DFT results

[AM05] Nb3TiZr4Ge4 [I-42m]: N(E) within ~0.4 eV of EF = 0.555 states/eV per atom
[HSE] ordered ScTiSi0.5Ge0.5 [Imma]: N(E) within ~0.4 eV of EF = 0.563 states/eV per atom, VRH shear modulus G = 65.29 GPa, E_VRH = 163.5 GPa, frequency of the highest optical mode at Γ in the computed cell = 333.4 cm^-1, E_mix (ref. ScTiSi and ScTiGe, both P4/nmm) = 0.424 meV per atom, polycrystalline Poisson's ratio ν (Hill average) = 0.252
[PBEsol+SOC] NiCeGe3 [Fmm2]: N(E) within ~0.4 eV of EF = 1.770 states/eV per atom, maximum site-projected spin moment = 0.509 Bohr magnetons, largest orbital moment magnitude on any atom = 0.492 Bohr magnetons
[DFT-LDA] TaNb3Pt [Cm]: N(E) within ~0.4 eV of EF = 0.861 states/eV per atom
[MGGAC] PtNbSi [Pnma], lattice fixed to that of HfPtSi: N(E) within ~0.4 eV of EF = 0.544 states/eV per atom
[r²SCAN] ZnInAl3 [Cm]: N(E) within ~0.4 eV of EF = 0.376 states/eV per atom
[GGA-PBEsol] Bi3Rh4Nb4Sb [P-43m] (remark: doubtful: two programs disagree under PBEsol): N(E) within ~0.4 eV of EF = 1.059 states/eV per atom, maximum site-projected spin moment = 1.039 Bohr magnetons
[v2-sregTM] Rh6AlHf2Sc3 [Immm], (010) in-plane biaxial strain of -1.2%: N(E) within ~0.4 eV of EF = 0.615 states/eV per atom
[GGA-PBEsol] Al2IrRu2Mo [I4mm]: N(E) within ~0.4 eV of EF = 0.475 states/eV per atom, VRH shear modulus G = 134.5 GPa, E_VRH = 343.7 GPa, frequency of the highest optical mode at Γ in the computed cell = 394.4 cm^-1, polycrystalline Poisson's ratio ν (Hill average) = 0.278, longitudinal wave speed cL in a polycrystal = 6.283 km s⁻¹
[vdW-DF-cx] MoS2 [R-3m]: N(E) within ~0.4 eV of EF = 0.485 states/eV per atom
[DFT-LDA] IrMnHf2 [I4/mmm]: N(E) within ~0.4 eV of EF = 0.446 states/eV per atom
[LAK] PbCdGeO4 [Pmc21], +1.6% biaxial strain in (100), no Poisson relaxation: N(E) within ~0.4 eV of EF = 0.111 states/eV per atom
[vdW-DF2] GaLa2Si3 [C2]: N(E) within ~0.4 eV of EF = 0.467 states/eV per atom
[GGA-PBEsol] NbTa2C3 [Amm2]: N(E) within ~0.4 eV of EF = 0.740 states/eV per atom, frequency of the highest optical mode at Γ in the computed cell = 560.2 cm^-1
[BEEF-vdW] ordered Co2NiAl0.5In2.5 [I4/mmm]: N(E) within ~0.4 eV of EF = 0.723 states/eV per atom
[r²SCAN] Zr2Ti3VO2 [Imm2]: N(E) within ~0.4 eV of EF = 0.636 states/eV per atom, VRH shear modulus G = 91.74 GPa, E_VRH = 231.2 GPa, frequency of the highest optical mode at Γ in the computed cell = 526.9 cm^-1, E_mix (ref. ZrTi2O and ZrV2O, both Cmmm) = 3.918 meV per atom, polycrystalline Poisson's ratio ν (Hill average) = 0.260
[optB88-vdW] InAu2O4 [I41/a]: N(E) within ~0.4 eV of EF = 0.474 states/eV per atom
[r²SCAN+SOC] Mn6V3NbTa2 [Cmmm]: N(E) within ~0.4 eV of EF = 0.356 states/eV per atom
[r²SCAN] Pd2In4MgSr [Immm]: N(E) within ~0.4 eV of EF = 0.365 states/eV per atom, frequency of the highest optical mode at Γ in the computed cell = 332.5 cm^-1, E_mix (ref. SrMg5Pd2 and SrIn5Pd2, both Immm) = -64.73 meV per atom
[GGA-PBEsol] TiNb3Si8 [Cm]: N(E) within ~0.4 eV of EF = 0.433 states/eV per atom, VRH shear modulus G = 92.58 GPa, E_VRH = 232.8 GPa, frequency of the highest optical mode at Γ in the computed cell = 443.6 cm^-1, E_mix (ref. NbSi2 and TiSi2, both Cmcm) = 4.652 meV per atom, polycrystalline Poisson's ratio ν (Hill average) = 0.257
[LAK] ordered ZrSe0.5S0.5 [Imma]: N(E) within ~0.4 eV of EF = 0.574 states/eV per atom
[GGA-PBEsol] Nb3C2 [P4/mbm]: N(E) within ~0.4 eV of EF = 0.446 states/eV per atom
[GGA-PBEsol] HfMnSb2 [P-3m1]: N(E) within ~0.4 eV of EF = 0.699 states/eV per atom, spin polarization around the Fermi energy = -12.04 %, maximum site-projected spin moment = 3.130 Bohr magnetons
[r²SCAN+SOC] ZnZrHfN [C2/m]: N(E) within ~0.4 eV of EF = 0.381 states/eV per atom
[PBEsol+SOC] V2ZnO4 [Fd-3m] (remark: not the ground state): N(E) within ~0.4 eV of EF = 0.652 states/eV per atom, maximum site-projected spin moment = 1.749 Bohr magnetons, largest orbital moment magnitude on any atom = 0.038 Bohr magnetons; vs expt.: ordered moment = 0.65 μB (for V, in the slightly tetragonal phase below 51 K, at 1.8 K, by neutron diffraction, on a powder)
[r²SCAN] V2CN [P3m1]: N(E) within ~0.4 eV of EF = 0.672 states/eV per atom
[GGA-PBEsol] PdRuO4 [Cmmm]: N(E) within ~0.4 eV of EF = 0.612 states/eV per atom
[BLYP] ZnPtZr [P-62m]: N(E) within ~0.4 eV of EF = 0.655 states/eV per atom
[HSEsol] Nb5TiN6 [P-62m]: N(E) within ~0.4 eV of EF = 0.229 states/eV per atom
[r²SCAN] TaFeNiAl [I-4m2]: N(E) within ~0.4 eV of EF = 0.302 states/eV per atom, spin polarization around the Fermi energy = 44.38 %, maximum site-projected spin moment = 1.426 Bohr magnetons
[r²SCAN] HfSn4Se9Te [P3m1], on the lattice of HfPt4Se9Te: N(E) within ~0.4 eV of EF = 0.102 states/eV per atom
[HSE] GaTiB [P-6m2]: N(E) within ~0.4 eV of EF = 0.156 states/eV per atom